Compound, Symmetry, System, Functional, Remark, Result, expt.
InAgSe2, "P4/nmm, no. 129", -1.5% biaxial strain parallel to (001), PBEsol, doubtful, energy relative to the unstrained cell 1.573 meV/atom, -
MoHf2CN2, "P3m1, no. 156", "-1.5% equibiaxial strain in (0001), other strain components zero", PBE, -, "density of states within about 0.2 eV of the Fermi level 0.327 states/eV per atom; energy relative to the unstrained cell 9.424 meV/atom; mean in-plane stress, positive in tension -9.107 GPa", -
NiPt2CoSi4, "Pm, no. 6", at the lattice parameters of CoPt2NiGe4, PBEsol, -, density of states within about 0.2 eV of the Fermi level 0.346 states/eV per atom, -
In2SSe2, "P-3m1, no. 164", +2% biaxial strain parallel to (0001), HSE06, -, calculated smallest direct gap 1.200 eV, -
Mg2AsI, "R3m, no. 160", uniaxial strain ε = +3% along [11-20], MACE-MPA-0 (machine-learned potential), -, lowest optical phonon at the zone centre (negative if imaginary) 48.68 cm⁻¹, -
VCoSi, F-43m, "+3% biaxial strain in the (001) plane, other dimensions held", PBEsol, doubtful, static dielectric constant 46.2, -
WSe3, "P4/nmm, no. 129", -, PBEsol, doubtful, density of states within about 0.2 eV of the Fermi level 0.323 states/eV per atom, -
Al5NbTi2, "Pmm2, no. 25", -2% biaxial strain parallel to (100), PBE, -, "density of states within about 0.2 eV of the Fermi level 0.478 states/eV per atom; energy relative to the unstrained cell 8.467 meV/atom; mean in-plane stress, positive in tension -4.140 GPa", -
Pt2P, "P4/nmm, no. 129", -, SevenNet-l3i5 (machine-learned potential), doubtful: it relaxed to a cell whose proportions differ from the given one's by over 8%, formation energy -0.31 eV/atom, -
SiO2, "P6_222, no. 180", +1.5% biaxial strain parallel to (10-10), HSE06@PBE, -, calculated smallest direct gap 7.521 eV, "unstrained SiO2 (P42/mnm): optical gap = 8.75 eV (single crystal, 290 K, optical absorption threshold)"
Hg3CdSeTe3, "P4/mmm, no. 123", -, PET-OMat-S (machine-learned potential), -, formation energy -0.07 eV/atom, -
Zr2RuN3, "P-3m1, no. 164", -, PBE, -, formation energy -1.03 eV/atom, -